DFT results

With r2SCAN+rVV10, we obtain for CaMg2Se3 in P-3m1 a cell volume per atom of 22.0 Å3/atom.

With r2SCAN+rVV10, we obtain for KMgHF2 in No. 164 a cell volume per atom of 12.5 Å3/atom.

Calculations on Mg5Si3 in P63/mcm with r²SCAN yield a cell volume per atom of 19.3 Å3/atom.

Calculations on the barium magnesium mercury antimonide BaMgHgSb2 in No. 62 with HSE06+D3 yield a cell volume per atom of 29.8 Å3/atom.

Calculations on SnW2O8 in P2/c with r²SCAN yield a cell volume per atom of 12.3 Å3/atom.

With r2SCAN+rVV10, we obtain for intermetallic CuZn2Ga in No. 25 a cell volume per atom of 13.6 Å3/atom.

Calculations on the gadolinium niobium oxide GdNbO3 in No. 29 with r²SCAN yield a cell volume per atom of 13.1 Å3/atom.

Calculations on the bismuth selenide Bi2Se3 in No. 166 with HSE06+D3 yield a cell volume per atom of 27.3 Å3/atom. Experimentally, it has a volume of 28.38 Å³/atom (diffraction).

With r²SCAN, we obtain for the zirconium molybdenum germanide ZrMoGe in No. 189 a cell volume per atom of 17.5 Å3/atom.

With r²SCAN, we obtain for Sr2SnO4 in P42/ncm a cell volume per atom of 14.9 Å3/atom.

Calculations on KBa3POTe in No. 107 with r²SCAN yield a cell volume per atom of 34.6 Å3/atom.

With r2SCAN+U, we obtain for LaGdCuTiO6 in No. 7 a cell volume per atom of 12.1 Å3/atom.